Simulation summary

CdP2 [I4122, No. 98] was studied in DFT (r2SCAN), where its theoretical lowest direct band-gap energy E_dir equals 1.785 eV. As measured, CdP2 (P43212) has a band gap of 2.02 eV (single crystal, 293 K). Within SevenNet-0 (machine-learned potential), cubic perovskite KMnF3 [Pm-3m, No. 221] is found to have a Hill-averaged shear modulus GH of 26.55 GPa, a Young's modulus (Voigt–Reuss–Hill average) of 68.54 GPa, a Poisson's ratio (Voigt–Reuss–Hill average) of 0.291, a speed of sound (longitudinal, polycrystalline) of 5.274 km s⁻¹, a vt (polycrystal) of 2.864 km s⁻¹ and an elastic-constant Debye temperature TD of 381.6 K. In the lab, it shows a shear modulus of 32.5 GPa (VRH average of elastic constants of Aleksandrov et al.), a Poisson's ratio of 0.294 (perovskite, single crystal, 298 K, Hill average of single-crystal constants, ultrasonic pulse), a longitudinal speed of sound of 5.581 km/s (perovskite, single crystal, 298 K, Hill average of single-crystal constants, ultrasonic pulse), a transverse speed of sound of 3.014 km/s (cubic perovskite, 298 K, Hill average of single-crystal elastic constants, ultrasonic pulse) and a Debye temperature of 408.7 K (perovskite, single crystal, 298 K, from elastic constants, from Hill average velocities, ultrasonic pulse). In2GaAlO6 [Cm, No. 8] (ε_[010] = -2%, uniaxial) was studied in DFT (PBE), where its conduction-band effective mass equals 0.22 m₀. Within DFT (r2SCAN), HgInGaTe4 [I-4] is found to have an elastic-constant Debye temperature TD of 157.9 K. anatase HfO2 [I41/amd, No. 141] was studied in SCAN (remark: doubtful: it includes the strain energy of another functional's geometry), where its formation energy equals -3.90 eV per atom. Experiment gives HfO2 (phase not stated) a formation enthalpy of -1110 kJ/mol. PdAgAuIn [P3m1] (on the lattice of PdAgCuIn) was studied in optB86b-vdW, where its density of states N(E) averaged over approximately EF ± 0.2 eV equals 0.322 states/eV per atom and its mean carrier speed at the Fermi energy equals 8.920 10⁵ m/s. Within DFT (PBEsol), RbAgO [I4/mmm, No. 139] (remark: doubtful) is found to have a hole eff. mass (directional harmonic avg.) of 3.697 m₀. Sc2TaVO8 [I-4, No. 82] (-1% biaxial strain parallel to (001)) was studied in DFT (PBEsol), where its theoretical lowest direct band-gap energy E_dir equals 2.507 eV.